Simulation summary

Task: estimate the PBEsol result for Cd2 Pb1 S1 Se1 Te1 [I4mm, No. 107].
Answer: formation energy per atom -0.41 eV atom⁻¹

Task: estimate the HSE06 result for Br1 Cs2 F5 K1 Mo1 [I4mm, No. 107].
Answer: formation energy per atom -2.58 eV atom⁻¹

Q: What does r2SCAN give for Cd1 Mg1 Se2 [P4/mmm, No. 123]?
A: The formation energy per atom is -1.04 eV atom⁻¹.

Task: estimate the r2SCAN result for K2SbO3F [I4mm].
Answer: formation energy per atom -2.03 eV atom⁻¹

Q: What does r²SCAN+rVV10 give for In2 Sn1 Sr1 Zn1 [I4mm, No. 107] (remark: doubtful: it includes the strain energy of another functional's geometry)?
A: The formation energy per atom is -0.41 eV atom⁻¹.

Q: What does r2SCAN give for Ge1 Li1 Nb1 Os1 [F-43m, No. 216]?
A: The formation energy per atom is -0.43 eV atom⁻¹.

Q: What does MACE-MPA-0 (machine-learned potential) give for TaNbWMo [I4/mmm]?
A: The formation energy per atom is -0.11 eV atom⁻¹.

Q: What does PBEsol give for RbNaCa2AsSb [P4mm]?
A: The formation energy per atom is -0.76 eV atom⁻¹.

Q: What does r2SCAN give for Ag3 Cd1 In2 Pd3 Pt3 [Cmm2, No. 35]?
A: The formation energy per atom is -0.32 eV atom⁻¹.

Task: estimate the PET-MAD-S 1.6+D3(BJ) (machine-learned potential) result for Bi2STeBr2 [P3m1].
Answer: formation energy per atom -0.70 eV atom⁻¹

Q: What does MS-B86bl give for B3 C1 Mo6 [Amm2, No. 38]?
A: The formation energy per atom is -0.17 eV atom⁻¹.

Task: estimate the PBEsol result for Al1 Ga3 Sr1 [I4mm, No. 107].
Answer: formation energy per atom -0.39 eV atom⁻¹

Task: estimate the HSE06 result for Al4 Cd1 Ru3 [Pmmm, No. 47] (remark: doubtful: it includes the strain energy of another functional's geometry).
Answer: formation energy per atom -0.63 eV atom⁻¹

Task: estimate the LDA result for CaPbHf2O6 [Imm2].
Answer: formation energy per atom -3.27 eV atom⁻¹

Q: What does r2SCAN give for Ba2 Ca1 Mo1 O6 [C2/m, No. 12]?
A: The formation energy per atom is -2.95 eV atom⁻¹.

Q: What does LDA give for Ta2WSnS8 [P3m1]?
A: The formation energy per atom is -1.04 eV atom⁻¹.

Q: What does PET-OMat-S (machine-learned potential) give for Ta1 Zn3 Zr4 [P4/mmm, No. 123]?
A: The formation energy per atom is -0.18 eV atom⁻¹.

Task: estimate the SevenNet-l3i5 (machine-learned potential) result for As1 O2 Sc2 [I4/mmm, No. 139].
Answer: formation energy per atom -2.55 eV atom⁻¹

Task: estimate the PBEsol result for Al3 O7 Ta1 [C2221, No. 20].
Answer: formation energy per atom -2.64 eV atom⁻¹

Q: What does PBEsol give for MgCd4Se5 [I-4m2]?
A: The formation energy per atom is -0.70 eV atom⁻¹.

Task: estimate the HSE06 result for Cu2 Ti1 Y1 [P4/mmm, No. 123] (remark: doubtful).
Answer: formation energy per atom -0.09 eV atom⁻¹

Task: estimate the LDA result for Ge4 Mo1 W1 [Cmmm, No. 65].
Answer: formation energy per atom -0.13 eV atom⁻¹

Task: estimate the optB88-vdW result for Rh6 Sc1 Zr1 [P4/mmm, No. 123] (remark: doubtful: it includes the strain energy of another functional's geometry).
Answer: formation energy per atom -0.65 eV atom⁻¹

Task: estimate the vdW-DF-cx result for Ca3YLu2Ni6 [Cmmm] (remark: doubtful: it includes the strain energy of another functional's geometry).
Answer: formation energy per atom -0.16 eV atom⁻¹

Q: What does HSE06 give for Mg2ZnO3 [Pmmm] (remark: doubtful: it includes the strain energy of another functional's geometry)?
A: The formation energy per atom is -2.38 eV atom⁻¹.

Q: What does r²SCAN+rVV10 give for Mo6 Nb1 Ta1 Ti4 [Cm, No. 8] (remark: doubtful: it includes the strain energy of another functional's geometry)?
A: The formation energy per atom is -0.12 eV atom⁻¹.

Task: estimate the r2SCAN result for Al4 Ir1 Pd3 [P4/mmm, No. 123].
Answer: formation energy per atom -0.93 eV atom⁻¹

Task: estimate the PBEsol result for KLiMgTe2 [I-4m2].
Answer: formation energy per atom -1.01 eV atom⁻¹

Q: What does HSE06 give for HfTiVSi6 [Cm]?
A: The formation energy per atom is -0.31 eV atom⁻¹.

Task: estimate the PBEsol result for NiCu2Sn [P4/mmm].
Answer: formation energy per atom -0.07 eV atom⁻¹
Experiment gives NiCu2Sn (alloy, Fm-3m) a formation enthalpy of -56.39 kJ/mol (298 K, tin solution drop calorimetry).

Q: What does GAM give for Al1 Au1 Zr1 [P-6m2, No. 187]?
A: The formation energy per atom is -0.38 eV atom⁻¹.

Task: estimate the optPBE-vdW result for Al4 Fe1 Ge2 La1 [R-3m, No. 166].
Answer: formation energy per atom -0.39 eV atom⁻¹